Calculated properties

According to r²SCAN, LuY₃S₃O₄ (Amm2) has an atomic volume of 16.7 Å³/atom.
According to HSE, neutral V_Au in AuPtTi₆ (Pm-3) (32-atom cell, chemical potentials of the pure elements) (remark: doubtful: it includes the strain energy of another functional's geometry) has an energy of formation of 4.12 eV.
According to PBEsol+SOC, a (110)-oriented surface of AgPd₂V (P4/mmm) (3.9 Å thick) has a D(E) averaged from about 0.2 eV below to about 0.2 eV above EF of 0.967 states/eV per atom, a maximum atom-resolved spin moment of 1.665 Bohr magnetons and a maximum absolute site-resolved orbital moment m_orb of 0.014 Bohr magnetons.
At the HSE level, neutral V_Ni (site 8 of 8) in γ-Ni₃₁Si₁₂ (supercell of 43 atoms) shows a D(E) averaged from about 0.4 eV below to about 0.4 eV above EF of 0.393 states/eV per atom.
Experiment gives WB2 (P6/mmm) a volume of 8.03 Å³/atom (diffraction). According to PET-OMAD-S (machine-learned potential), AlB2-type WB2 (P6/mmm) has an atomic volume of 8.7 Å³/atom.
At the HSE level, a (100)-oriented surface of Sn₂Al₂Ba (P4/nmm) (7.6 Å thick) shows a calculated energy band gap of 0.00 eV.
According to r²SCAN, a neutral Au vacancy (next to 1 Au and 2 Ge) in Ba2Au3Ge (Pmm2) (24-atom cell, from the pure elements) has an energy of formation of 1.24 eV.
At the GGA-PBEsol level, Cl_S in VAg₃SSe₃ (R3m) (1 in every 4 substituted) (remark: doubtful) shows a calculated largest spacing between adjacent energy levels near the Fermi level of 0.323 eV.
At the GGA-PBEsol level, neutral Ag_Mg (next to 7 Ag, 6 Mg and 1 Sn) in SnAg₃Mg₄ (R-3m) (supercell of 32 atoms) shows a D(E) averaged from about 0.4 eV below to about 0.4 eV above EF of 0.281 states/eV per atom.
At the HSE level, the (110) surface of NbW5Mo4 (P4/mmm) (6.7 Å film) shows a calculated energy band gap of 0.00 eV.
At the HSE level, Cd_Zn in ZnCaF₅ (C2/c) (1 in every 4 substituted) shows a ΔE_sub of 0.71 eV.
At the OFR2 level, neutral Cu_As (site 1 of 3) in CuPt₃Ca₂As₄ (P-4m2) (30-atom cell, chemical potentials of the pure elements) (remark: doubtful: it includes the strain energy of another functional's geometry) shows an energy of formation of 0.62 eV.
According to r²SCAN, Sb_P (8-fold site) in Cu₂La₂P₃ (P-1) (1 in every 12 substituted) has a unit-cell edge length a of 4.128 Å, a cell length b of 7.952 Å, a cell parameter along the c axis of 9.480 Å, a mean dopant-site bond length (CN = 2) of 2.645 Å and a ΔV_atom/V_atom of 2.587 %.
At the GGA-PBEsol level, Ni₂CoW₃Ti₆ (Cmmm) shows an atomic volume of 14.3 Å³/atom.
At the HSE level, P_Te (next to 4 Cd) in Cd₅MgTe₆ (P2) (1 in every 12 substituted) shows a calculated largest spacing between adjacent energy levels near the Fermi level of 1.769 eV and a calculated energy separation between the highest filled and lowest empty states of 0.000 eV.
According to HISS, the (001) surface of MoRu6Al5 (Immm) (19.0 Å film) has a calculated energy band gap of 0.00 eV.
According to GGA-PBEsol, neutral V_Zn (site 2 of 2) in ZnCd₂S₂Se (Cm) (supercell of 24 atoms) has a calculated largest spacing between adjacent energy levels near the Fermi level of 1.110 eV and a calculated energy separation between the highest filled and lowest empty states of 0.000 eV.
According to GGA-PBEsol, Sr substituting for Rb in RbEuAsS3 (P21/c) (1 in 4) has a total magnetization of the cell of 27 Bohr magnetons and a maximum atom-resolved spin moment of 6.726 Bohr magnetons.
At the r²SCAN level, Al₃Ag₅ (R3m) shows a unit-cell edge length a of 2.912 Å, a cell parameter along the c axis of 54.47 Å, a mass per unit volume of 7.726 g/cm3, an average nearest-neighbour interatomic distance of 2.777 Å and a shortest interatomic distance of 2.749 Å.
At the r²SCAN+SOC level, Si_As in ZnCa₂NAs (P4/mmm) (1 in every 6 substituted) shows a D(E) averaged from about 0.4 eV below to about 0.4 eV above EF of 0.114 states/eV per atom.
At the r²SCAN level, a (11-20)-oriented surface of AlYCO (R-3m) (5.2 Å thick) shows an electron affinity (EA) of 2.78 eV.
At the r²SCAN level, a (010)-oriented surface of ordered In₀.₂₅Ga₀.₇₅P₀.₅As₀.₅ (Cm) (10.0 Å thick) shows an electron affinity (EA) of 4.12 eV.
According to DFT-LDA, a two-dimensional structure of ordered WSe₀.₅Te₁.₅ (Pmc2₁) (thickness of 3 layers) (remark: doubtful) has an electron affinity (EA) of 3.81 eV.
According to r²SCAN, ZnSrBaSeO₆ (F-43m) has an atomic volume of 12.2 Å³/atom.
At the r²SCAN level, a (010)-oriented surface of ordered Cd₀.₂₅Zn₀.₇₅S (Cm) (9.6 Å thick) shows a surface energy γ of 0.44 J/m2.
According to rSCAN, WMoZrO₈ (Cm) has a strong-absorption onset (α = 10 μm⁻¹) of 3.662 eV, a spectral reflectance at 589 nm of 13.89 %, a 589 nm refractive index of 2.188, an extinction coefficient k at 589 nm of 0.000, a 193 nm refractive index of 2.045 and an extinction coefficient k at 193 nm of 0.912.
According to GGA-PBEsol, Pt_Ga in wurtzite GaN (P6₃mc) (1 in every 18 substituted) has a total magnetization of the cell of 3 Bohr magnetons and a maximum atom-resolved spin moment of 1.087 Bohr magnetons.
According to GGA-PBEsol, Re_Cu (site 1 of 2) in famatinite Cu₃SbS₄ (1 in every 12 substituted) has a ΔE_sub of 1.48 eV.
At the GGA-PBEsol level, a (100)-oriented slab of InZrSc (roughly 8 Å in thickness, outermost In sites occupied by Ga) shows a work function φ of 3.30 eV.
At the GGA-PBEsol level, a neutral Sc vacancy (13-fold site) in Sc8Se (P-62m) (27-atom cell, Se-rich) shows an energy of formation of 1.72 eV.
At the rVV10 level, neutral V_As in AsP₃ (R3m) (supercell of 64 atoms) shows an average outward displacement of the defect's nearest neighbors of -0.070 Å and a maximum host-atom displacement Δr_max of 0.151 Å.
According to AM05, RuCr₃V₄ (Pmmm) has a D(E) averaged from about 0.4 eV below to about 0.4 eV above EF of 0.688 states/eV per atom.